PBEsol run on InMn2Rh3 (space group P4/mmm, #123) finished: atomic volume = 14.3 Å^3/atom
r²SCAN run on Ti4CoAl3 (space group Cm), +1% biaxial strain in the (001) plane finished: atomic volume = 15.5 Å^3/atom
PBEsol run on CaF2 (space group Fm-3m, #225), uniaxial [111] strain of +0.5% finished: atomic volume = 13.3 Å^3/atom; vs expt.: unstrained CaF2 (Fm-3m): volume 13.59 Å³/atom (diffraction)
HSE06+D3(BJ) run on C16H22O8 (space group P-1), at 3 GPa finished: atomic volume = 7.9 Å^3/atom; vs expt.: C16H22O8 (P-1) at ambient pressure: volume 9.77 Å³/atom (293 K, diffraction)
PBEsol run on ordered Al0.75Ga0.25PS3Se (space group P1, #1) finished: atomic volume = 22.9 Å^3/atom
r2SCAN+D3(BJ)-ATM run on Hf5C4N (space group Immm, #71) finished: atomic volume = 12.3 Å^3/atom
PBEsol run on Nb3WCo2Si4 (space group C2, #5) finished: atomic volume = 13.6 Å^3/atom
PET-OMat-S+D3(BJ) (machine-learned potential) run on InGaAl3Sb5 (space group Cm) finished: atomic volume = 30.1 Å^3/atom
PBEsol run on Fe3Pd2Ni (space group C2/m, #12), at a pressure of 9 GPa finished: atomic volume = 12.0 Å^3/atom
r²SCAN run on MgY2SiO6 (space group R-3, #148) finished: atomic volume = 10.2 Å^3/atom
HSE06 run on Pt3Cu3Ga2 (space group Pmmm) finished: atomic volume = 13.7 Å^3/atom
rVV10 run on CH4Bi2O (space group P-42_1m, #113), at a pressure of 3 GPa finished: atomic volume = 18.3 Å^3/atom
r²SCAN run on Li2CsAsI6 (space group R-3) finished: atomic volume = 43.5 Å^3/atom
rVV10 run on TaV2WTe8 (space group Imm2, #44) finished: atomic volume = 26.9 Å^3/atom
HSE06 run on Ni5PtAl2 (space group I4/mmm) finished: atomic volume = 11.9 Å^3/atom
EAM (force field) run on Co3AlNi4 (space group P2/m, #10) finished: atomic volume = 11.5 Å^3/atom